Calculated properties

1. 1T-HfS2 in P-3m1, +1% biaxial strain in the (0001) plane: DFT-r2SCAN calculated minimum direct energy gap 1.800 eV
2. ordered Si0.5Ge0.5 in #160: DFT-HSE06 calculated minimum direct energy gap 1.478 eV
3. GeSiCSn in #31, +2% uniaxial strain along [001]: DFT-HSE06 calculated minimum direct energy gap 0.893 eV
4. Sn5SiGe6 in #156: LAK (remark: doubtful: the k-points may have missed a band edge, or a crossing of bands) calculated minimum direct energy gap 0.574 eV
5. wurtzite AlN in P63mc, +2.4% shear strain between [0001] and [11-20]: PW91 calculated minimum direct energy gap 4.043 eV [experimental value: unstrained AlN (adamantine, P63mc): band gap = 6.2 eV (300 K)]
6. ordered Sn0.5Ge2.5N4 in #166: HSE06@PBE calculated minimum direct energy gap 2.165 eV
7. ordered Ge0.5Si2.5N4 in #6, +3% uniaxial strain along [010], other dimensions held: DFT-PBEsol calculated minimum direct energy gap 3.663 eV
8. HfTiSi2C4 in P3m1, +3% biaxial strain in the (0001) plane: B3LYP calculated minimum direct energy gap 2.490 eV
9. SrInAlO4 in #160: mBJ calculated minimum direct energy gap 4.162 eV
10. rhombohedral GeTe: HSE06@PBE calculated minimum direct energy gap 0.762 eV
11. marcasite-type FeSe2, -1.2% uniaxial strain along [010]: GW (G0W0 from PBE) (remark: doubtful) calculated minimum direct energy gap 0.689 eV
12. ordered InGa0.5Al0.5O3 in #187: PW91 calculated minimum direct energy gap 2.192 eV
13. ordered Ba0.5Sr0.5FCl in #74, -1% uniaxial strain along [010]: HSE06@PBE calculated minimum direct energy gap 7.079 eV
14. rhombohedral Al4C3 in #166, +4.5% biaxial strain in the (11-20) plane: DFT-PBE calculated minimum direct energy gap 1.500 eV
15. beta-Mg2Si, on the lattice of Mg2Ge: WC calculated minimum direct energy gap 1.620 eV [experimental value: unstrained Mg2Si (Fm-3m): smallest direct gap = 2.17 eV (roughly, at 77 K, by reflectivity)]
16. Ga2BiAlO6 in #8: DFT-PBE calculated minimum direct energy gap 2.596 eV
17. Mg5ZnO6 in #12: PBE0@PBE calculated minimum direct energy gap 6.161 eV
18. LaNbO4 in #115: DFT-PBE calculated minimum direct energy gap 2.094 eV [experimental value: LaNbO4 (C2/c): optical gap = 4.35 eV (from a fit that allows for excitons, at an unstated temperature, by diffuse reflectance, on a powder)]
19. MgAl2O4 spinel in Fd-3m, at 1.5 GPa: LDA (VWN) calculated minimum direct energy gap 5.319 eV
20. LiSbHf2O6 in #121: HSE06@PBE calculated minimum direct energy gap 2.756 eV
21. InB7N8 in Imm2: vdW-DF calculated minimum direct energy gap 0.496 eV
22. ordered Sn0.5Ge0.5Se in #26, -0.5% biaxial strain in the (001) plane: HSE06@PBE calculated minimum direct energy gap 1.387 eV
23. In2GaAlN4 in P3m1: DFT (LDA) calculated minimum direct energy gap 0.370 eV
24. tetragonal CaTiO3, -3% uniaxial strain along [110], other dimensions held: DFT-PBE calculated minimum direct energy gap 2.293 eV [experimental value: unstrained CaTiO3 (orthorhombic perovskite, Pnma): smallest direct gap = 3.5 eV (Gamma-Gamma, approximate)]
25. BiSbSeTe2, sheet: PBE+D3(BJ) calculated minimum direct energy gap 1.075 eV
26. ordered In0.5Al0.5Sb in #156, on the lattice of GaAlSb2: DFT-PBEsol calculated minimum direct energy gap 0.558 eV
27. Sr2ZrSnO6 in P4/mmm: HSE06@PBE calculated minimum direct energy gap 4.840 eV
28. ordered Sn0.25Ge0.75Se in #6: rSCAN calculated minimum direct energy gap 1.023 eV
29. SnSiO4 in Cmmm: GW (G0W0 from LDA) calculated minimum direct energy gap 4.290 eV
30. LuF3 in #164, -1.2% uniaxial strain along [0001]: HSE06@PBE calculated minimum direct energy gap 10.13 eV
31. ZnSnO3 in #12, at 3 GPa: PBE0@PBE calculated minimum direct energy gap 3.210 eV [experimental value: ZnSnO3 (R-3) at ambient pressure: band gap = 3.7 eV (powder, optical absorption)]
32. ordered In0.5Al0.5P in #115, +1% biaxial strain in the (001) plane: HSE06@PBE calculated minimum direct energy gap 2.151 eV [experimental value: In0.5Al0.5P (alloy, F-43m): smallest direct gap = 2.61 eV (film, 6e+17 carriers per cm³, p-type cladding layer in laser structure, photoreflectance)]